At the DFT-HSE06 level, manganese vanadium oxide (MnVO4) (space group Imma, orthorhombic) (remark: without scattering by spins) shows a lattice thermal conductivity along a at 300 K by the Boltzmann equation in HSE06 of 13.38 W/(m K), a lattice thermal conductivity along b at 300 K by the Boltzmann equation in HSE06 of 8.93 W/(m K), a lattice thermal conductivity along c at 300 K by the Boltzmann equation in HSE06 of 2.67 W/(m K), a mean lattice thermal conductivity with one isotope of each element at 300 K by the Boltzmann equation in HSE06 of 8.33 W/(m K) and a lattice thermal conductivity in its best direction at 300 K by the Boltzmann equation in HSE06 of 13.38 W/(m K). According to DFT-HSE06, manganese iridium oxide (MnIrO4) (space group I4_1md, tetragonal) (remark: without scattering by spins) has a lattice thermal conductivity along a at 300 K by the Boltzmann equation in HSE06 of 50.39 W/(m K), a lattice thermal conductivity along b at 300 K by the Boltzmann equation in HSE06 of 50.39 W/(m K), a lattice thermal conductivity along c at 300 K by the Boltzmann equation in HSE06 of 62.34 W/(m K), a mean lattice thermal conductivity with one isotope of each element at 300 K by the Boltzmann equation in HSE06 of 54.74 W/(m K) and a lattice thermal conductivity in its best direction at 300 K by the Boltzmann equation in HSE06 of 62.34 W/(m K). According to DFT-HSE06, NiV2O6 (space group P-1) (remark: without scattering by spins) has a lattice thermal conductivity along a at 300 K by the Boltzmann equation in HSE06 of 4.61 W/(m K), a lattice thermal conductivity along b at 300 K by the Boltzmann equation in HSE06 of 4.34 W/(m K), a lattice thermal conductivity along c at 300 K by the Boltzmann equation in HSE06 of 4.56 W/(m K), a mean lattice thermal conductivity with one isotope of each element at 300 K by the Boltzmann equation in HSE06 of 4.46 W/(m K) and a lattice thermal conductivity in its best direction at 300 K by the Boltzmann equation in HSE06 of 5.52 W/(m K). At the DFT-HSE06 level, Lu2O2S (space group P-3m1, trigonal) shows a lattice thermal conductivity along a at 300 K by the Boltzmann equation in HSE06 of 15.67 W/(m K), a lattice thermal conductivity along b at 300 K by the Boltzmann equation in HSE06 of 15.67 W/(m K), a lattice thermal conductivity along c at 300 K by the Boltzmann equation in HSE06 of 9.87 W/(m K), a free path beyond which half of the heat is carried at 300 K by the Boltzmann equation in HSE06 of 48.2 nm, a mean lattice thermal conductivity with one isotope of each element at 300 K by the Boltzmann equation in HSE06 of 13.78 W/(m K) and a share of the heat-carrying phonons' scattering that is by four-phonon collisions in HSE06 at 300 K of 5 %. At the DFT-HSE06 level, Mg2In3CrS8 (space group R-3m) (remark: without scattering by spins) shows a lattice thermal conductivity along a at 300 K by the Boltzmann equation in HSE06 of 6.96 W/(m K), a lattice thermal conductivity along b at 300 K by the Boltzmann equation in HSE06 of 6.96 W/(m K), a lattice thermal conductivity along c at 300 K by the Boltzmann equation in HSE06 of 6.84 W/(m K), a mean lattice thermal conductivity with one isotope of each element at 300 K by the Boltzmann equation in HSE06 of 6.94 W/(m K) and a lattice thermal conductivity in its best direction at 300 K by the Boltzmann equation in HSE06 of 6.96 W/(m K). According to DFT-HSE06, silver magnesium indium selenide (AgMg2InSe4) (space group Cm, monoclinic) has a lattice thermal conductivity along a at 300 K by the Boltzmann equation in HSE06 of 1.44 W/(m K), a lattice thermal conductivity along b at 300 K by the Boltzmann equation in HSE06 of 2.16 W/(m K), a lattice thermal conductivity along c at 300 K by the Boltzmann equation in HSE06 of 1.62 W/(m K), a free path beyond which half of the heat is carried at 300 K by the Boltzmann equation in HSE06 of 15.7 nm, a mean lattice thermal conductivity with one isotope of each element at 300 K by the Boltzmann equation in HSE06 of 1.76 W/(m K) and a share of the heat-carrying phonons' scattering that is by four-phonon collisions at 300 K by the Boltzmann equation in HSE06 of 26.0 %. At the DFT-HSE06 level, silver zinc gallium sulfide (AgZn2GaS4) (space group I-42m, tetragonal) shows a lattice thermal conductivity along a at 300 K by the Boltzmann equation in HSE06 of 5.88 W/(m K), a lattice thermal conductivity along b at 300 K by the Boltzmann equation in HSE06 of 5.88 W/(m K), a lattice thermal conductivity along c at 300 K by the Boltzmann equation in HSE06 of 5.31 W/(m K), a free path beyond which half of the heat is carried at 300 K by the Boltzmann equation in HSE06 of 136.5 nm, a mean lattice thermal conductivity with one isotope of each element at 300 K by the Boltzmann equation in HSE06 of 5.76 W/(m K) and a share of the heat-carrying phonons' scattering that is by four-phonon collisions at 300 K by the Boltzmann equation in HSE06 of 22.6 %. According to DFT-HSE06, double perovskite WCaSr2O6 (space group P2_1/c, monoclinic) has a lattice thermal conductivity along a at 300 K by the Boltzmann equation in HSE06 of 2.59 W/(m K), a lattice thermal conductivity along b at 300 K by the Boltzmann equation in HSE06 of 2.42 W/(m K), a lattice thermal conductivity along c at 300 K by the Boltzmann equation in HSE06 of 2.64 W/(m K), a free path beyond which half of the heat is carried at 300 K by the Boltzmann equation in HSE06 of 26.1 nm, a mean lattice thermal conductivity with one isotope of each element at 300 K by the Boltzmann equation in HSE06 of 2.60 W/(m K) and a share of the heat-carrying phonons' scattering that is by four-phonon collisions at 300 K by the Boltzmann equation in HSE06 of 11.2 %. At the DFT-HSE06 level, lithium aluminum silicide (LiAlSi) (space group F-43m, cubic) shows a lattice thermal conductivity along a at 300 K by the Boltzmann equation in HSE06 of 19.84 W/(m K), a lattice thermal conductivity along b at 300 K by the Boltzmann equation in HSE06 of 19.84 W/(m K), a lattice thermal conductivity along c at 300 K by the Boltzmann equation in HSE06 of 19.84 W/(m K), a free path beyond which half of the heat is carried at 300 K by the Boltzmann equation in HSE06 of 37.3 nm, a mean lattice thermal conductivity with one isotope of each element at 300 K by the Boltzmann equation in HSE06 of 20.36 W/(m K) and a share of the heat-carrying phonons' scattering that is by four-phonon collisions in HSE06 at 300 K of 5.07 %. At the DFT-HSE06 level, RuAsTe (space group P2_1/c, monoclinic) shows a lattice thermal conductivity along a at 300 K by the Boltzmann equation in HSE06 of 25.83 W/(m K), a lattice thermal conductivity along b at 300 K by the Boltzmann equation in HSE06 of 27.01 W/(m K), a lattice thermal conductivity along c at 300 K by the Boltzmann equation in HSE06 of 28.63 W/(m K), a free path beyond which half of the heat is carried at 300 K by the Boltzmann equation in HSE06 of 101.6 nm, a mean lattice thermal conductivity with one isotope of each element at 300 K by the Boltzmann equation in HSE06 of 29.34 W/(m K) and a share of the heat-carrying phonons' scattering that is by four-phonon collisions at 300 K by the Boltzmann equation in HSE06 of 2.4 %. According to DFT-HSE06, zinc-blende ZnS (space group F-43m) has a lattice thermal conductivity along a at 300 K by the Boltzmann equation in HSE06 of 35.43 W/(m K), a lattice thermal conductivity along b at 300 K by the Boltzmann equation in HSE06 of 35.43 W/(m K), a lattice thermal conductivity along c at 300 K by the Boltzmann equation in HSE06 of 35.43 W/(m K), a free path beyond which half of the heat is carried at 300 K by the Boltzmann equation in HSE06 of 306.1 nm, a mean lattice thermal conductivity with one isotope of each element at 300 K by the Boltzmann equation in HSE06 of 39.48 W/(m K) and a share of the heat-carrying phonons' scattering that is by four-phonon collisions at 300 K by the Boltzmann equation in HSE06 of 17.5 %. When it is measured, the thermal conductivity is 0.264 W/(cm K) (zincblende, 273 K) and the thermal conductivity is 27 W/(m K) (300 K). According to DFT-HSE06, lithium aluminum sulfide (LiAlS2) (space group I-42d, tetragonal) has a lattice thermal conductivity along a at 300 K by the Boltzmann equation in HSE06 of 18.44 W/(m K), a lattice thermal conductivity along b at 300 K by the Boltzmann equation in HSE06 of 18.44 W/(m K), a lattice thermal conductivity along c at 300 K by the Boltzmann equation in HSE06 of 25.21 W/(m K), a free path beyond which half of the heat is carried at 300 K by the Boltzmann equation in HSE06 of 125.1 nm, a mean lattice thermal conductivity with one isotope of each element at 300 K by the Boltzmann equation in HSE06 of 21.02 W/(m K) and a share of the heat-carrying phonons' scattering that is by four-phonon collisions at 300 K by the Boltzmann equation in HSE06 of 11.7 %. At the DFT-HSE06 level, yttrium tungsten oxide (Y6WO12) (space group R-3, rhombohedral) shows a lattice thermal conductivity along a at 300 K by the Boltzmann equation in HSE06 of 3.69 W/(m K), a lattice thermal conductivity along b at 300 K by the Boltzmann equation in HSE06 of 3.69 W/(m K), a lattice thermal conductivity along c at 300 K by the Boltzmann equation in HSE06 of 4.85 W/(m K), a free path beyond which half of the heat is carried at 300 K by the Boltzmann equation in HSE06 of 36.0 nm, a mean lattice thermal conductivity with one isotope of each element at 300 K by the Boltzmann equation in HSE06 of 4.08 W/(m K) and a share of the heat-carrying phonons' scattering that is by four-phonon collisions at 300 K by the Boltzmann equation in HSE06 of 11.8 %. According to DFT-HSE06, ordered Ga1.5Al0.5O3 (space group R-3, rhombohedral) has a lattice thermal conductivity along a at 300 K by the Boltzmann equation in HSE06 of 11.06 W/(m K), a lattice thermal conductivity along b at 300 K by the Boltzmann equation in HSE06 of 11.06 W/(m K), a lattice thermal conductivity along c at 300 K by the Boltzmann equation in HSE06 of 14.15 W/(m K), a free path beyond which half of the heat is carried at 300 K by the Boltzmann equation in HSE06 of 80.9 nm, a mean lattice thermal conductivity with one isotope of each element at 300 K by the Boltzmann equation in HSE06 of 12.16 W/(m K) and a share of the heat-carrying phonons' scattering that is by four-phonon collisions at 300 K by the Boltzmann equation in HSE06 of 4.7 %. At the DFT-HSE06 level, zinc hafnium nitride (ZnHfN2) (space group P3m1, trigonal) shows a lattice thermal conductivity along a at 300 K by the Boltzmann equation in HSE06 of 10.59 W/(m K), a lattice thermal conductivity along b at 300 K by the Boltzmann equation in HSE06 of 10.59 W/(m K), a lattice thermal conductivity along c at 300 K by the Boltzmann equation in HSE06 of 9.11 W/(m K), a free path beyond which half of the heat is carried at 300 K by the Boltzmann equation in HSE06 of 40.5 nm, a mean lattice thermal conductivity with one isotope of each element at 300 K by the Boltzmann equation in HSE06 of 10.24 W/(m K) and a share of the heat-carrying phonons' scattering that is by four-phonon collisions at 300 K by the Boltzmann equation in HSE06 of 8.1 %. At the DFT-HSE06 level, Cd2Sn2AsP3 (space group C2) shows a lattice thermal conductivity along a at 300 K by the Boltzmann equation in HSE06 of 15.04 W/(m K), a lattice thermal conductivity along b at 300 K by the Boltzmann equation in HSE06 of 13.19 W/(m K), a lattice thermal conductivity along c at 300 K by the Boltzmann equation in HSE06 of 14.66 W/(m K), a free path beyond which half of the heat is carried at 300 K by the Boltzmann equation in HSE06 of 401.1 nm, a mean lattice thermal conductivity with one isotope of each element at 300 K by the Boltzmann equation in HSE06 of 14.87 W/(m K) and a share of the heat-carrying phonons' scattering that is by four-phonon collisions at 300 K by the Boltzmann equation in HSE06 of 14.3 %. According to DFT-HSE06, Nd2Si2O7 (space group C2/m) has a lattice thermal conductivity along a at 300 K by the Boltzmann equation in HSE06 of 8.12 W/(m K), a lattice thermal conductivity along b at 300 K by the Boltzmann equation in HSE06 of 4.04 W/(m K), a lattice thermal conductivity along c at 300 K by the Boltzmann equation in HSE06 of 5.80 W/(m K), a free path beyond which half of the heat is carried at 300 K by the Boltzmann equation in HSE06 of 21.8 nm, a mean lattice thermal conductivity with one isotope of each element at 300 K by the Boltzmann equation in HSE06 of 6.03 W/(m K) and a share of the heat-carrying phonons' scattering that is by four-phonon collisions at 300 K by the Boltzmann equation in HSE06 of 14.4 %. In experiments on Nd2Si2O7 (P41), the thermal conductivity is 1.2 W/(m K) (polycrystal, 295 K, steady-state thermoreflectance). At the DFT-HSE06 level, Mg3TeO6 (space group R-3, rhombohedral) shows a lattice thermal conductivity along a at 300 K by the Boltzmann equation in HSE06 of 7.44 W/(m K), a lattice thermal conductivity along b at 300 K by the Boltzmann equation in HSE06 of 7.44 W/(m K), a lattice thermal conductivity along c at 300 K by the Boltzmann equation in HSE06 of 7.48 W/(m K), a free path beyond which half of the heat is carried at 300 K by the Boltzmann equation in HSE06 of 37.0 nm, a mean lattice thermal conductivity with one isotope of each element at 300 K by the Boltzmann equation in HSE06 of 7.54 W/(m K) and a share of the heat-carrying phonons' scattering that is by four-phonon collisions at 300 K by the Boltzmann equation in HSE06 of 7.0 %. According to DFT-HSE06, CaSiTeO6 (space group P312, trigonal) has a lattice thermal conductivity along a at 300 K by the Boltzmann equation in HSE06 of 17.76 W/(m K), a lattice thermal conductivity along b at 300 K by the Boltzmann equation in HSE06 of 17.76 W/(m K), a lattice thermal conductivity along c at 300 K by the Boltzmann equation in HSE06 of 5.96 W/(m K), a free path beyond which half of the heat is carried at 300 K by the Boltzmann equation in HSE06 of 46.3 nm, a mean lattice thermal conductivity with one isotope of each element at 300 K by the Boltzmann equation in HSE06 of 14.17 W/(m K) and a share of the heat-carrying phonons' scattering that is by four-phonon collisions at 300 K by the Boltzmann equation in HSE06 of 3.7 %. At the DFT-HSE06 level, yttrium scandium oxide (YScO3) (space group Pnma, orthorhombic) shows a lattice thermal conductivity along a at 300 K by the Boltzmann equation in HSE06 of 3.52 W/(m K), a lattice thermal conductivity along b at 300 K by the Boltzmann equation in HSE06 of 3.28 W/(m K), a lattice thermal conductivity along c at 300 K by the Boltzmann equation in HSE06 of 3.23 W/(m K), a free path beyond which half of the heat is carried at 300 K by the Boltzmann equation in HSE06 of 24.6 nm, a mean lattice thermal conductivity with one isotope of each element at 300 K by the Boltzmann equation in HSE06 of 3.35 W/(m K) and a share of the heat-carrying phonons' scattering that is by four-phonon collisions at 300 K by the Boltzmann equation in HSE06 of 16.1 %. In experiments on YScO3 (cubic sesquioxide, Ia-3), the thermal conductivity is 4.1 W/(m K) (single crystal, undoped). At the DFT-HSE06 level, chalcopyrite ZnSiAs2 (space group I-42d, tetragonal) shows a lattice thermal conductivity along a at 300 K by the Boltzmann equation in HSE06 of 21.26 W/(m K), a lattice thermal conductivity along b at 300 K by the Boltzmann equation in HSE06 of 21.26 W/(m K), a lattice thermal conductivity along c at 300 K by the Boltzmann equation in HSE06 of 20.75 W/(m K), a free path beyond which half of the heat is carried at 300 K by the Boltzmann equation in HSE06 of 266.4 nm, a mean lattice thermal conductivity with one isotope of each element at 300 K by the Boltzmann equation in HSE06 of 21.89 W/(m K) and a share of the heat-carrying phonons' scattering that is by four-phonon collisions at 300 K by the Boltzmann equation in HSE06 of 9.1 %. Measurements on it find a thermal conductivity of 0.14 W/(cm K) (300 K). According to DFT-HSE06, cadmium zinc selenide (Cd2ZnSe3) (space group Imm2, orthorhombic) has a lattice thermal conductivity along a at 300 K by the Boltzmann equation in HSE06 of 6.84 W/(m K), a lattice thermal conductivity along b at 300 K by the Boltzmann equation in HSE06 of 6.39 W/(m K), a lattice thermal conductivity along c at 300 K by the Boltzmann equation in HSE06 of 6.58 W/(m K), a free path beyond which half of the heat is carried at 300 K by the Boltzmann equation in HSE06 of 165.9 nm, a mean lattice thermal conductivity with one isotope of each element at 300 K by the Boltzmann equation in HSE06 of 6.71 W/(m K) and a share of the heat-carrying phonons' scattering that is by four-phonon collisions at 300 K by the Boltzmann equation in HSE06 of 16.7 %. When Cd2ZnSe3 (alloy, P63mc) is measured, the thermal conductivity is 2.449 W/(m K) (295 K, photopyroelectric diffusivity and effusivity). At the DFT-HSE06 level, magnesium tin oxide (Mg2Sn3O8) (space group P6_3mc, hexagonal) shows a lattice thermal conductivity along a at 300 K by the Boltzmann equation in HSE06 of 13.70 W/(m K), a lattice thermal conductivity along b at 300 K by the Boltzmann equation in HSE06 of 13.70 W/(m K), a lattice thermal conductivity along c at 300 K by the Boltzmann equation in HSE06 of 6.67 W/(m K), a free path beyond which half of the heat is carried at 300 K by the Boltzmann equation in HSE06 of 99.9 nm, a mean lattice thermal conductivity with one isotope of each element at 300 K by the Boltzmann equation in HSE06 of 11.74 W/(m K) and a share of the heat-carrying phonons' scattering that is by four-phonon collisions at 300 K by the Boltzmann equation in HSE06 of 2.9 %. At the DFT-HSE06 level, beta-TaON (space group P21/c) shows a lattice thermal conductivity along a at 300 K by the Boltzmann equation in HSE06 of 24.96 W/(m K), a lattice thermal conductivity along b at 300 K by the Boltzmann equation in HSE06 of 26.04 W/(m K), a lattice thermal conductivity along c at 300 K by the Boltzmann equation in HSE06 of 25.13 W/(m K), a free path beyond which half of the heat is carried at 300 K by the Boltzmann equation in HSE06 of 73.6 nm, a mean lattice thermal conductivity with one isotope of each element at 300 K by the Boltzmann equation in HSE06 of 25.52 W/(m K) and a share of the heat-carrying phonons' scattering that is by four-phonon collisions at 300 K by the Boltzmann equation in HSE06 of 2.4 %. According to DFT-HSE06, lanthanum magnesium tin oxide (La2MgSnO6) (space group P2_1/c, monoclinic) has a lattice thermal conductivity along a at 300 K by the Boltzmann equation in HSE06 of 4.76 W/(m K), a lattice thermal conductivity along b at 300 K by the Boltzmann equation in HSE06 of 4.01 W/(m K), a lattice thermal conductivity along c at 300 K by the Boltzmann equation in HSE06 of 4.58 W/(m K), a free path beyond which half of the heat is carried at 300 K by the Boltzmann equation in HSE06 of 58.9 nm, a mean lattice thermal conductivity with one isotope of each element at 300 K by the Boltzmann equation in HSE06 of 4.51 W/(m K) and a share of the heat-carrying phonons' scattering that is by four-phonon collisions at 300 K by the Boltzmann equation in HSE06 of 5.6 %. According to DFT-HSE06, actinium oxide (Ac2O3) (space group P-3m1, trigonal) has a lattice thermal conductivity along a at 300 K by the Boltzmann equation in HSE06 of 3.21 W/(m K), a lattice thermal conductivity along b at 300 K by the Boltzmann equation in HSE06 of 3.21 W/(m K), a lattice thermal conductivity along c at 300 K by the Boltzmann equation in HSE06 of 2.75 W/(m K), a free path beyond which half of the heat is carried at 300 K by the Boltzmann equation in HSE06 of 11.7 nm, a mean lattice thermal conductivity with one isotope of each element at 300 K by the Boltzmann equation in HSE06 of 3.06 W/(m K) and a share of the heat-carrying phonons' scattering that is by four-phonon collisions at 300 K by the Boltzmann equation in HSE06 of 20.8 %. At the DFT-HSE06 level, aluminum tin oxide (Al4SnO8) (space group C2/m, monoclinic) shows a lattice thermal conductivity along a at 300 K by the Boltzmann equation in HSE06 of 13.51 W/(m K), a lattice thermal conductivity along b at 300 K by the Boltzmann equation in HSE06 of 29.85 W/(m K), a lattice thermal conductivity along c at 300 K by the Boltzmann equation in HSE06 of 16.41 W/(m K), a free path beyond which half of the heat is carried at 300 K by the Boltzmann equation in HSE06 of 48.0 nm, a mean lattice thermal conductivity with one isotope of each element at 300 K by the Boltzmann equation in HSE06 of 20.52 W/(m K) and a share of the heat-carrying phonons' scattering that is by four-phonon collisions at 300 K by the Boltzmann equation in HSE06 of 3.5 %. According to DFT-HSE06, strontium copper fluoride (SrCuF4) (space group I4/mcm, tetragonal) (remark: without scattering by spins) has a lattice thermal conductivity along a at 300 K by the Boltzmann equation in HSE06 of 3.52 W/(m K), a lattice thermal conductivity along b at 300 K by the Boltzmann equation in HSE06 of 3.52 W/(m K), a lattice thermal conductivity along c at 300 K by the Boltzmann equation in HSE06 of 3.79 W/(m K), a mean lattice thermal conductivity with one isotope of each element at 300 K by the Boltzmann equation in HSE06 of 3.62 W/(m K) and a lattice thermal conductivity in its best direction at 300 K by the Boltzmann equation in HSE06 of 3.79 W/(m K). At the DFT-HSE06 level, ordered Mg0.5Cd0.25Zn0.25Se (space group I-42m, tetragonal) shows a lattice thermal conductivity along a at 300 K by the Boltzmann equation in HSE06 of 8.54 W/(m K), a lattice thermal conductivity along b at 300 K by the Boltzmann equation in HSE06 of 8.54 W/(m K), a lattice thermal conductivity along c at 300 K by the Boltzmann equation in HSE06 of 6.83 W/(m K), a free path beyond which half of the heat is carried at 300 K by the Boltzmann equation in HSE06 of 118.5 nm, a mean lattice thermal conductivity with one isotope of each element at 300 K by the Boltzmann equation in HSE06 of 8.29 W/(m K) and a share of the heat-carrying phonons' scattering that is by four-phonon collisions at 300 K by the Boltzmann equation in HSE06 of 15.2 %. According to DFT-HSE06, titanium vanadium oxide (Ti2VO4) (space group Fdd2, orthorhombic) (remark: without scattering by spins) has a lattice thermal conductivity along a at 300 K by the Boltzmann equation in HSE06 of 9.31 W/(m K), a lattice thermal conductivity along b at 300 K by the Boltzmann equation in HSE06 of 7.83 W/(m K), a lattice thermal conductivity along c at 300 K by the Boltzmann equation in HSE06 of 12.59 W/(m K), a mean lattice thermal conductivity with one isotope of each element at 300 K by the Boltzmann equation in HSE06 of 9.96 W/(m K) and a lattice thermal conductivity in its best direction at 300 K by the Boltzmann equation in HSE06 of 12.59 W/(m K). According to DFT-HSE06, CrCdIO6 (space group P312, trigonal) (remark: without scattering by spins) has a lattice thermal conductivity along a at 300 K by the Boltzmann equation in HSE06 of 10.99 W/(m K), a lattice thermal conductivity along b at 300 K by the Boltzmann equation in HSE06 of 10.99 W/(m K), a lattice thermal conductivity along c at 300 K by the Boltzmann equation in HSE06 of 4.99 W/(m K), a mean lattice thermal conductivity with one isotope of each element at 300 K by the Boltzmann equation in HSE06 of 9.14 W/(m K) and a lattice thermal conductivity in its best direction at 300 K by the Boltzmann equation in HSE06 of 10.99 W/(m K). According to DFT-HSE06, ordered Hg0.5Zn0.5O (space group R-3m, rhombohedral) has a lattice thermal conductivity along a at 300 K by the Boltzmann equation in HSE06 of 5.06 W/(m K), a lattice thermal conductivity along b at 300 K by the Boltzmann equation in HSE06 of 5.06 W/(m K), a lattice thermal conductivity along c at 300 K by the Boltzmann equation in HSE06 of 10.73 W/(m K), a free path beyond which half of the heat is carried at 300 K by the Boltzmann equation in HSE06 of 23.2 nm, a mean lattice thermal conductivity with one isotope of each element at 300 K by the Boltzmann equation in HSE06 of 7.01 W/(m K) and a share of the heat-carrying phonons' scattering that is by four-phonon collisions at 300 K by the Boltzmann equation in HSE06 of 9.3 %.